DFT results

With DFT (PBEsol), we obtain for Hg6S3Te2Se [P31m] (remark: doubtful: it includes the strain energy of another functional's geometry) an E_f of -0.12 eV per atom. Calculations on tetragonal CaLi2SiO4 [I-42m] with GW (G0W0 from PBE) yield a computed direct band gap of 8.367 eV. With DFT (PBE), we obtain for zinc-blende GaN [F-43m] a mean atomic volume of 11.8 Å³/atom. Experiment gives GaN (P63mc) a volume of 11.52 Å³/atom (diffraction). Calculations on hcp Ag with DFT (PBEsol) yield an a of 2.871 angstrom, a unit cell dimension c of 4.679 angstrom, a volumetric mass density of 10.73 g/cm³ and an average nearest-neighbor distance ⟨dNN⟩ of 2.867 angstrom. As measured, it has a = 2.93, c = 4.79 Å (diffraction). As measured, Ag (Fm-3m) has a density of 10524 kg/m³ (293 K).